We ran HSE12 on C6H4S4 (P-1) (at 1.5 GPa) (remark: doubtful) and found that its conduction-band effective mass is 2.06 m0.

When ordered Ga0.25Sc0.5In0.25N (No. 10) is calculated with DFT (r2SCAN), the heat of formation is -1.08 eV per atom.

When Ni3Sb (Pm-3m) is calculated with DFT (r2SCAN), the unit-cell edge length a is 3.694 Å, the mass density is 9.811 g/cm3 and the mean NN distance is 2.612 Å.

When Mn2MoN (P-6m2) is calculated with DFT (r2SCAN), the magnetization M is 0.95 μ_B/atom.

We ran AM05 on Ta11Cr (No. 65) ((100) plane strained biaxially by +1.6%) and found that its DOS within ~0.4 eV of EF is 1.259 states/eV per atom.

When Ge5SSe3Te (R3m) is calculated with hybrid DFT (HSE06), the computed energy band gap is 0.50 eV.

We ran DFT (PBEsol) on BaAg4Se3 (No. 63) and found that its heat of formation is -0.57 eV per atom.

When FeCo4Ga5 (P4/mmm) is calculated with DFT-LDA (remark: doubtful: it includes the strain energy of another functional's geometry), the heat of formation is -0.29 eV per atom.

When WHfSiGe3 (No. 5) is calculated with PET-OMat-S (machine-learned potential) (remark: without LO-TO splitting), the highest-frequency Γ mode without LO–TO splitting is 295 cm^-1.

We ran r²SCAN+rVV10 on hydrogen chloride (HCl) (No. 107) (at 1.5 gigapascals) and found that its V/N is 16.4 Å3/atom. In experiments on HCl (Cmc21) at ambient pressure, the volume is 19.77 Å³/atom (diffraction).

When Co4RhNi (No. 187) is calculated with PET-OMat-S (machine-learned potential), the heat of formation is 0.03 eV per atom.

We ran HSE06+D3 on alpha-CF4 (C2/c) (at 6 GPa) and found that its distance from fluorine to the furthest atom in its first coordination sphere is 1.321 Å and its relative change in volume ΔV/V0 is -24.78 %.

We ran DFT-LDA on WCo2Pt (No. 123) (remark: doubtful: the average over energy may be far from the value at the Fermi level itself, and can even change the other way) and found that its DOS within ~0.2 eV of EF is 0.873 states/eV per atom.

We ran hybrid DFT (HSE06) on rock salt cadmium telluride ((110) plane strained biaxially by -0.75%) and found that its DOS within ~0.2 eV of EF is 0.319 states/eV per atom, its mean Fermi velocity ⟨vF⟩ is 5.223 10⁵ m/s, its energy difference ΔE with respect to the unstrained lattice is 1.043 meV/atom and its mean biaxial stress (tension positive) is -0.668 GPa.

When Nb2Ta3Mo4 (No. 164) is calculated with WC, the DOS within ~0.2 eV of EF is 0.732 states/eV per atom.

We ran DFT (PBEsol) on Co4CuIn3 (No. 123) and found that its magnetization M is 0.16 μ_B/atom.

We ran DFT (r2SCAN) on KHgBr3 (No. 221) and found that its V/N is 34.4 Å3/atom.

We ran DD-RSH-CAM on C13H16Ru (No. 2) (at 6 gigapascals) and found that its computed smallest direct gap is 5.361 eV.

When L10 CoPt is calculated with DFT (r2SCAN), the V/N is 13.3 Å3/atom. Measurements on CoPt (P4/mmm) find a volume of 13.34 Å³/atom (diffraction).

We ran r²SCAN+D4 on RbMg4Sb3 (No. 123) (+1% axial strain in the [001] direction) and found that its conduction-band effective mass is 0.38 m0.

When C6H11F6N2P (P21/c) (at 2 GPa) is calculated with rVV10, the V/N is 8.4 Å3/atom. Experiment gives C6H11F6N2P (P21/c) at ambient pressure a volume of 9.88 Å³/atom (173 K, diffraction).

We ran hybrid DFT (HSE06) on MoRuIrO6 (No. 156) (-3.6% biaxial (0001) strain at constant perpendicular cell length) and found that its computed energy band gap is 0.00 eV.

We ran DFT (PBEsol) on Sr3AsClBr2 (No. 123) ((001) plane strained biaxially by -0.5%) and found that its V/N is 32.6 Å3/atom.

We ran DFT (PBEsol) on Ba2TiSTe2Se (No. 71) (in the unit cell of Ba2ZrSTe2Se) and found that its DOS within ~0.2 eV of EF is 0.290 states/eV per atom.